Calculated properties

[hybrid DFT (HSE06)] body-centered cubic Li: volume per atom = 20.7 Å3/atom; vs measured: volume 21.61 Å³/atom (293 K, diffraction)
[DFT (PBEsol)] TlHfSe₂Cl (space group No. 11): volume per atom = 27.6 Å3/atom
[PET-MAD-S 1.6 (machine-learned potential)] MgPd₂Ag₆ (space group No. 12): volume per atom = 16.8 Å3/atom
[DFT (r2SCAN)] AgCuSb (space group No. 139): volume per atom = 18.8 Å3/atom